Task: estimate the DFT (LDA) result for Ga2Ag3Sr (space group P6/mmm).
Answer: volume 19.4 Å^3/atom

As measured, C18H12 (C2/c) at ambient pressure has an optical gap of 3.3 eV (20 K, transmission EELS).
Task: estimate the SCAN+rVV10 result for C18H12 (space group C2/c) (pressure: 2 GPa).
Answer: calculated min. direct gap 2.528 eV

Q: What does LC-ωPBE give for B2Al4As5P (space group P3m1)?
A: The volume is 18.6 Å^3/atom.

Q: What does DFT-r2SCAN give for Co6Nb7 (space group R-3m) (uniaxial [11-20] strain of +0.5%)?
A: The density of electronic states g(E) within roughly 0.4 eV on either side of the Fermi level is 1.007 states/eV per atom, the energy relative to the unstrained structure is 0.248 meV per atom and the uniaxial normal stress (compression negative) is 1.539 GPa.

Task: estimate the WC result for Cd2MgTe3 (space group P3m1).
Answer: calculated min. direct gap 1.040 eV

Task: estimate the DFT-r2SCAN result for PdZn6Co (space group P4/mmm) (pressure: 5 GPa).
Answer: a-axis length 3.721 Å, unit-cell edge length c 7.372 Å, calculated density 9.070 g/cm3, nearest-neighbor distance averaged over all atoms 2.576 Å, shortest Zn–X distance (X in the first shell) 2.557 Å and longest center-to-vertex distance in the Zn coordination polyhedron 2.682 Å

Q: What does DFT-r2SCAN give for PrNiSi (space group P4/nmm)?
A: The magnetic moment per atom is 0.85 μ_B/atom.

Task: estimate the HSE12s result for ordered Ba0.75Sr0.25Mg (space group P4/mmm) (uniaxial [001] strain of +1.5%).
Answer: calculated energy gap 0.00 eV

Task: estimate the r²SCAN+D3(BJ) result for SnNbMo2S8 (space group Amm2) (uniaxial [001] strain of -0.8%).
Answer: longest center-to-vertex distance in the Sn coordination polyhedron 2.584 Å and average lateral strain 0.231 %

Experimentally, unstrained MoP (P-6m2) has a band gap of 0 eV (a metal, no gap).
Q: What does DFT-HSE06 give for hexagonal molybdenum monophosphide (biaxial ε∥ = -1%, (11-20) plane)?
A: The calculated energy gap is 0.00 eV.

Q: What does PET-MAD-S 1.6 (machine-learned potential) give for Zn3Ge (space group Immm)?
A: The volume is 16.2 Å^3/atom.

Q: What does SCAN give for LiLuS2 (space group R-3m) (-4.5% biaxial strain in the (0001) plane, other dimensions held)?
A: The direction-averaged hole mass mh (harmonic mean) is 0.523 m₀.

Task: estimate the DFT-HSE06 result for SnCd2SeTe2 (space group Immm).
Answer: calculated energy gap 0.00 eV

Task: estimate the DFT-HSE06 result for ordered Cd0.8Zn0.2Se (space group I-4) (-3.6% equibiaxial strain in (001), other strain components zero).
Answer: nearest-neighbor distance averaged over all atoms 2.505 Å, shortest Zn–X distance (X in the first shell) 2.416 Å and longest center-to-vertex distance in the Zn coordination polyhedron 2.416 Å

Task: estimate the PBEsol+DMFT result for AgCoRu6 (space group Pm-3).
Answer: largest paramagnetic-state d-shell local moment at long times 0.765 μ_B, largest instantaneous d-shell magnetic moment 1.661 μ_B and effective mass enhancement 1.606

Task: estimate the DFT-PBEsol result for Hf2Se (dihafnium selenide) (space group P6_3/mmc).
Answer: volume 20.3 Å^3/atom

Q: What does OFR2 give for MgGeO3 (magnesium metagermanate) (space group P2_1/m) (pressure: 1 GPa)?
A: The direction-averaged hole mass mh (harmonic mean) is 3.377 m₀.

Task: estimate the DFT-r2SCAN result for BiLa4Mg4Sb3O2 (space group Amm2).
Answer: volume 23.7 Å^3/atom

Task: estimate the DFT (LDA) result for Hf3Ge2 (space group P4/mbm) (pressure: 10 GPa).
Answer: density of electronic states g(E) within roughly 0.2 eV on either side of the Fermi level 0.678 states/eV per atom

Task: estimate the DFT-r2SCAN result for Sn4CoPd2 (space group C2/m).
Answer: calculated energy gap 0.00 eV

As measured, unstrained C10H12N2O8S2 (P-1) has a volume of 10.53 Å³/atom (diffraction).
Task: estimate the rVV10 result for C10H12N2O8S2 (space group P-1) (biaxial ε∥ = +1%, (001) plane).
Answer: volume 10.4 Å^3/atom

Task: estimate the DFT-r2SCAN result for Pt2TaS4Te2 (space group C2/m) (biaxial ε∥ = +3%, (001) plane).
Answer: a-axis length 19.23 Å, unit-cell parameter b 3.728 Å, unit-cell edge length c 6.183 Å, calculated density 7.185 g/cm3, nearest-neighbor distance averaged over all atoms 2.499 Å and shortest S–X distance (X in the first shell) 2.403 Å

Measurements on WO3 (P21/c) find a formation enthalpy of -2.1839 eV/atom (298 K, yellow form).
Q: What does DFT (LDA) give for WO3 (space group P-421m) (remark: doubtful: it includes the strain energy of another functional's geometry)?
A: The ΔEf is -2.53 eV/atom.

Q: What does PET-MAD-S 1.6 (machine-learned potential) give for WAs2 (tungsten diarsenide) (space group Pa-3)?
A: The Voigt–Reuss–Hill shear modulus is 11.85 GPa, the polycrystalline Young's modulus (Hill) is 34.63 GPa, the energy relative to the C2/m phase is 544.1 meV per atom, the ν (Hill average) is 0.462, the aggregate compressional wave velocity VP is 4.226 km s⁻¹ and the polycrystalline transverse sound velocity is 1.129 km s⁻¹.